Simulation summary

Compound, Space group, Case, measured, Method, Result
Fe5Pt3Ni2, P4/mmm, under an applied pressure of 2.5 GPa, -, DFT-PBEsol, change in volume -1.112 %
LaYAl2O6, I-42m, "ε_biax = -1.5% in the (001) plane, all other strains zero", -, AM05, electron effective mass 0.59 m_e
W2SSe3, P-3m1, -, -, PBE+D3(BJ), elastic constant C33 67.38 GPa; elastic constant C44 22.52 GPa; Poisson's ratio (Hill average) 0.193
Ga3AlN4, Pm, at 20 GPa, "Ga3AlN4 (alloy, P63mc): band gap 3.95 eV (film, 106 nm, 300 K, spectroscopic ellipsometry)", DFT-PBEsol, calculated smallest direct gap 2.984 eV